Task: estimate the PBE result for K2TlVF6 (Fm-3m).
Answer: theoretical band gap Eg 0.00 eV

Task: estimate the PBE result for sodium manganese dioxide (P-1) (-0.5% axial strain in the [001] direction).
Answer: magnetic moment 0.00 μB per atom

Task: estimate the HSE06@PBE result for Cd2Zn2Se3Te (Cm) (-1.5% biaxial strain parallel to (001)).
Answer: theoretical band gap Eg 1.05 eV

Task: estimate the PBEsol result for gallium antimonide (P4/mmm) (at 3 gigapascals) (remark: without LO-TO splitting).
Answer: ω_max(Γ) 123 cm-1
Experimentally, GaSb (F-43m) has a highest zone-centre phonon of 226 cm⁻¹ (by Raman scattering, on a bulk sample).